A15 Nb3Si [Pm-3n]; TPSS; volume per atom 16.7 Å³/atom; vs lab value: Nb3Si (Pm-3m): volume 18.79 Å³/atom (diffraction)
HfPt2Ge3 [Pm]; PET-OMat-S (machine-learned potential) (remark: doubtful: it relaxed to a cell whose proportions differ from the given one's by over 8%); volume per atom 19.5 Å³/atom
LiMnBr4 [I-4]; PET-OMat-S (machine-learned potential); volume per atom 34.6 Å³/atom
Cs2GeCl5I [I4mm], +0.75% biaxial strain in the (110) plane; PBEsol; volume per atom 32.2 Å³/atom
δ-Al3Pd2, at 4.5 GPa; HSE06; volume per atom 15.4 Å³/atom
As2In4NP [Cm], +3% uniaxial strain along [001]; HISS+SOC; volume per atom 23.8 Å³/atom
Ca2FeO3 [Immm]; SevenNet-0 (machine-learned potential) (remark: not the ground state); volume per atom 12.9 Å³/atom
Cd4HgSeTe4 [R3m]; r2SCAN50; volume per atom 33.0 Å³/atom